First-principles data

Calculations on the (-111) facet of triclinic CdAl3PbAs5 (P1, No. 1) with r2SCAN yield a specific surface energy of 0.76 J/m2.

With DD-RSH-CAM with spin-orbit coupling, we obtain for Ca7Pb2Ge7F48 (R3) a calculated energy gap of 8.08 eV.

With r2SCAN, we obtain for monoclinic CsBa2TcO6 (P21/c, No. 14) a net magnetization of 0.00 μ_B/atom.

Calculations on hexagonal Li2BeMo2Si3N8 (P63/mmc, No. 194) with r²SCAN+rVV10 yield a net magnetization of 0.00 μ_B/atom.

With r2SCAN, we obtain for monoclinic LaZn3As3 (Cm, No. 8) an atomic volume of 22.3 A^3/atom. In experiments on LaZn3As3 (Pnma), the volume is 21.41 Å³/atom (296 K, diffraction).

With BEEF-vdW, on RPBE's structures, we obtain for the (111) facet of cubic BiCu3Te4 (P-43m, No. 215) (slab: large) an energy of adsorption Ead of hydrogen at the BEEF-vdW level of 0.15 eV, a CO adsorption energy (BEEF-vdW) of -0.51 eV and a BEEF-vdW adsorption energy difference E_ads(H) − E_ads(CO) of 0.66 eV.

With r2SCAN, we obtain for monoclinic Co7Al3 (C2/m, No. 12) an atomic volume of 11.4 A^3/atom.

Calculations on Sc2GeSe4 (Fd-3m) with r²SCAN+rVV10 yield an atomic volume of 25.4 A^3/atom.

Calculations on monoclinic MgSnO2(OH)2 (C2/m, No. 12) with r²SCAN+rVV10 yield a net magnetization of 0.00 μ_B/atom.

Calculations on hexagonal LuYO3 (P63cm, No. 185) with r2SCAN yield a net magnetization of 0.00 μ_B/atom.

Calculations on Li2MnTiO4 (P4122) with r²SCANh yield a maximum local magnetic moment of 4.12 μ_B, a net magnetization of 0.00 T and a ferromagnetic stabilization energy relative to the lowest competing magnetic order of -45 meV per magnetic atom.

With HSE06, we obtain for orthorhombic Zn15PdTe15 (Pmm2, No. 25) a calculated energy gap of 1.34 eV.

With r²SCANh, we obtain for BiRhHf15Ti7O48 (Cmm2) a ΔEf of -3.40 eV per atom.

With r2SCAN, we obtain for monoclinic Y27Ge53 (C2, No. 5) a net magnetization of 0.00 μ_B/atom.

With r2SCAN, we obtain for the (111) facet of cubic MgWOsZn (F-43m, No. 216) a specific surface energy of 1.99 J/m2.

Calculations on BaSc2O4 (C2/c) with NEVPT2 yield an E(⁴T_2) of Cr³⁺ of 2.07 eV and a ⁴A2→⁴T1(F) transition energy of Cr³⁺ of 3.07 eV.

Calculations on tetragonal NaBa2Sr2SiS4 (P-4, No. 81) with r2SCAN yield a ΔEf of -1.93 eV per atom.

Calculations on orthorhombic Ge2SiO6 (Pnma, No. 62) with r²SCAN+rVV10, without spin-orbit coupling, over all directions yield an electron effective mass of 0.38 m₀.

With r²SCAN+D4, we obtain for hexagonal NdGeC6 (P6/mmm, No. 191) a modulus of rigidity (G) of 74 GPa and a tensile modulus of 187 GPa.

Calculations on the (01-11) surface of CsNO2 (P3121) with r2SCAN yield a specific surface energy of 0.18 J/m2.

With r²SCAN+rVV10, we obtain for the (100) facet of alpha′-tetraphosphorus triselenide a specific surface energy of 0.15 J/m2.

With r²SCAN+U, we obtain for triclinic Cu5ZnGe5O14(CO4) (P1, No. 1) a ΔEf of -1.39 eV per atom.

With r2SCAN, we obtain for orthorhombic BaMg4Ga (Pmma, No. 51) a mass per unit volume of 3.08 g/cm3, an energy relative to competing phases of 37 meV atom⁻¹, a cohesive energy of 2.12 eV per atom and a density of states at the Fermi energy of 0.37 per eV per atom.

With r2SCAN, we obtain for spinel CuRh2S4 (Fd-3m) a mass per unit volume of 5.60 g/cm3, an energy relative to competing phases of -46 meV atom⁻¹, a cohesive energy of 4.38 eV per atom and a density of states at the Fermi energy of 0.75 per eV per atom. Experimentally, it has a density of 5.48 g/cm³ (cuprorhodisite).